Simulation summary

At the revPBE0 level, KTe in No. 55 shows a calculated band gap of 2.2 eV. At the GGA-PBEsol level, brownmillerite In2Sr2O5 in No. 46 (+1% uniaxial strain parallel to [001]) shows a volume of 15 Å³/atom. Experiment gives unstrained In2Sr2O5 (Ima2) a volume of 15.46 Å³/atom (diffraction). According to GGA-PBEsol, RhAuO2 in No. 166 has an elastic constant C33 of 380.0 GPa, an elastic constant C44 of 32.10 GPa, a Poisson's ratio (Hill average) of 0.382, a longitudinal speed of sound in a polycrystal of 4.848 km/s, a transverse speed of sound in a polycrystal of 2.117 km/s and an elastic Debye temperature of 306.7 K. At the HSE06+D3 level, SnH4 in No. 15 (at 1 gigapascals) shows a calculated band gap of 5.6 eV.